DFT results

Ga1 Hg2 Y3 (P4/mmm, No. 123) / PET-OMat-S (machine-learned potential) / elastic stiffness constant C44: 41.01 GPa / polycrystalline Poisson's ratio ν (Hill average): 0.308 / polycrystalline P-wave velocity: 3.482 km/s / S-wave velocity of the polycrystalline material: 1.834 km/s / Θ_D (elastic): 209.2 K
Cd3 Mg2 O6 Zn1 (C2, No. 5) / r2SCAN / average volume per atom: 17 Å^3/atom
Cd2Zn (C2/m) / r2SCAN (remark: doubtful) / mean magnitude of the group velocity on the Fermi surface: 13.19 10⁵ m/s
O8 Ru3 W1 (Immm, No. 71) / PBEsol / S-wave velocity of the polycrystalline material: 3.380 km/s / Θ_D (elastic): 515.5 K
Al2 As5 B2 In1 (Cm, No. 8) / r2SCANh / calculated electronic band gap: 1.1 eV
KNa2TlBr3Cl (Pm) / PET-OMat-S+D3(BJ) (machine-learned potential) / ΔE_f: -1.7 eV per atom
Au3 Hf2 Rh1 (P4mm, No. 99) / OFR2 / DOS near E_F (about ±0.2 eV): 0.445 states/eV per atom
Cd1 Mg2 Se4 Zn1 (Cm, No. 8) / r2SCAN+D3(BJ)-ATM (remark: doubtful: it includes the strain energy of another functional's geometry) / ΔE_f: -1.1 eV per atom
Ga2 S1 Se1 (P3m1, No. 156), under uniaxial strain of +1.5% in the [1-100] direction / HSE06+D3(BJ) / lowest optical phonon frequency at Γ (imaginary shown as negative): 24.00 1/cm
Ti8LiPtCu2 (C2/m) / r2SCAN / DOS near E_F (about ±0.4 eV): 0.711 states/eV per atom / highest zone-center phonon frequency of the computed cell: 468.0 1/cm / excess enthalpy over a mechanical mixture of Cmmm Ti4LiCu and Cmmm Ti4PtCu: -0.068 meV/atom
I1 Li6 O5 Sb1 (F-43m, No. 216) / vdW-DF2 / hole conductivity effective mass (directional harmonic mean): 3.000 m0 / Hill shear modulus: 29.84 GPa / modulus of elasticity (Hill average): 74.83 GPa / elastic stiffness constant C11: 81.89 GPa / elastic stiffness constant C12: 35.13 GPa
Al1 N6 Y5 (Cmmm, No. 65), at the lattice parameters of Sc5AlN6 / r2SCAN+D3(BJ)-ATM / DOS near E_F (about ±0.4 eV): 0.065 states/eV per atom
P2 Ru3 (P-3m1, No. 164) / HSE06 / lowest optical phonon frequency at Γ (imaginary shown as negative): 166.2 1/cm
P2 Rb4 Sn1 (R-3m, No. 166) / r2SCAN / DOS near E_F (about ±0.2 eV): 1.178 states/eV per atom
Ge1 Nb1 Si1 Ta1 (Pmm2, No. 25) / HSE06 / average volume per atom: 16 Å^3/atom
baddeleyite-type HfO2 / HSE06 / calculated electronic band gap: 5.6 eV [observed: band gap = 5.8 eV (monoclinic)]
Sc2 Si1 (P6_3/mmc, No. 194) / PBEsol / lowest optical phonon frequency at Γ (imaginary shown as negative): 146.9 1/cm
Bi1 I6 Li2 Na1 (R3, No. 146), (0001)-plane biaxial strain: -1.5% / HSE06 / calculated electronic band gap: 3.5 eV
Re1 S3 Se1 Ti1 (P3m1, No. 156) / r2SCAN+D3(BJ) / net magnetization: 0.1 μ_B/atom
Br1 Cl4 Cs2 I1 Sn1 (I4mm, No. 107) / PBEsol+D3(BJ)-ATM / bulk modulus B_0: 16 GPa
HfZr2TiO8 (Pm), +2% biaxial strain in the (001) plane / PBEsol / lowest optical phonon frequency at Γ (imaginary shown as negative): -122.6 1/cm / average high-frequency dielectric constant: 3.413 / mean long-wavelength refractive index: 1.847
Cu3 Ir2 Pt1 (P-6m2, No. 187), at the lattice parameters of PtNi2Cu3 / PBEsol+SOC / DOS near E_F (about ±0.2 eV): 0.900 states/eV per atom
Ag2ZnSnS3Se (Cm) / r2SCAN / ρ: 5.039 g/cm3 / mean nearest-neighbour (NN) spacing: 2.422 Å / a-axis lattice constant: 7.914 Å / cell parameter along the b axis: 7.780 Å / cell parameter along the c axis: 7.313 Å / angle β between the conventional lattice vectors a and c: 122.7 degrees
Ga1 Li2 Rh1 (P4/mmm, No. 123) / r2SCAN / DOS near E_F (about ±0.2 eV): 0.351 states/eV per atom / mean magnitude of the group velocity on the Fermi surface: 6.021 10⁵ m/s / directionally averaged bare plasma frequency: 5.582 eV / intraband plasma frequency ω_p (E ∥ ab): 5.905 eV / Drude plasma frequency for light polarized along c: 4.872 eV / ρ_0λ averaged over transport directions: 11.25 10⁻¹⁶ Ω m²
Bi2 O5 V1 (Cmc2_1, No. 36) / PBEsol / DOS near E_F (about ±0.4 eV): 0.273 states/eV per atom / DOS spin polarization near E_F: 56.44 % / maximum spin magnetic moment on a single atom: 0.682 Bohr magnetons
Ba1 Ca1 Ga2 Zn2 (P-3m1, No. 164) / PBEsol / elastic stiffness constant C33: 75.27 GPa / elastic stiffness constant C44: 23.24 GPa / directionally averaged bare plasma frequency: 3.592 eV / intraband plasma frequency ω_p (E ∥ ab): 3.672 eV / Drude plasma frequency for light polarized along c: 3.426 eV / ρ_0λ averaged over transport directions: 21.50 10⁻¹⁶ Ω m²
Ag2 Cd1 S1 Sn1 Te3 (Cm, No. 8), under uniaxial strain of -3% in the [010] direction / HSE06 / calculated electronic band gap: 0.4 eV
Mo1 Si4 W1 (Cmmm, No. 65) / PET-MAD-S 1.6 (machine-learned potential) / ΔE_f: -0.4 eV per atom
Cd4 Mg1 Te5 (I-4m2, No. 119), (001)-plane biaxial strain: -3% / PBEsol / lowest optical phonon frequency at Γ (imaginary shown as negative): 26.65 1/cm
Al3 In3 N5 P1 (P3m1, No. 156) / MS-PBEl / average volume per atom: 14 Å^3/atom
fluorite-type LaH2 (Fm-3m, No. 225), (110)-plane biaxial strain: +2% / r2SCAN / average volume per atom: 16 Å^3/atom [observed: unstrained LaH2 (Fm-3m): volume = 15.09 Å³/atom (diffraction)]
Ca1 Li2 O4 Ti1 (I-42m, No. 121) / LDA+U / lowest optical phonon frequency at Γ (imaginary shown as negative): 231.6 1/cm